At the PBE+D3(BJ) level, PbZnSeTe [R3m] shows a calculated smallest direct gap of 1.282 eV.
According to HSE06@PBE, monoclinic ordered Si2.5Ge0.5N4 [#6] (+3% (001) biaxial strain) has a calculated smallest direct gap of 5.385 eV.
Experiment gives unstrained AlAs (zincblende, F-43m) a smallest direct gap of 3.02 eV (300 K, earlier measurement quoted from literature). According to HSE06@PBE, cubic aluminum arsenide (-3% [111] uniaxial strain, lateral dimensions fixed) has a calculated smallest direct gap of 2.591 eV.
When unstrained ZnF2 (P42/mnm) is measured, the band gap is 7.0 eV. According to HSE06@PBE, rutile zinc fluoride (uniaxial strain ε = -1.5% along [001]) has a calculated smallest direct gap of 6.039 eV.
At the PBE0@PBE level, tetragonal Ga2ZnSiO6 [#87] shows a calculated smallest direct gap of 2.990 eV.
According to HSE, trigonal ordered Sn0.0625Ge0.5625Si0.375 [#156] (uniaxial strain ε = +1% along [0001]) has a calculated smallest direct gap of 0.271 eV.
At the HSE level, trigonal Ga2ScBN4 [#156] shows a calculated smallest direct gap of 3.633 eV.
According to HSE06@PBE, rhombohedral MoZrLi2O6 [#148] has a calculated smallest direct gap of 4.257 eV.
At the GFN1-xTB (tight binding) level, rhombohedral ordered Ge0.7Si0.3 [#160] (remark: doubtful: the gap is so narrow that the bands may be crossed or inverted) shows a calculated smallest direct gap of 0.112 eV.
According to HSE06@PBE, tetragonal SrK4Se2I2 [#123] has a calculated smallest direct gap of 2.736 eV.
According to GGA-PBE, rhombohedral ordered AlAs0.5Sb0.5 [#160] has a calculated smallest direct gap of 0.361 eV.
At the GW (G₀W₀@PBE) level, orthorhombic Ga3PSb2 [#44] shows a calculated smallest direct gap of 0.859 eV.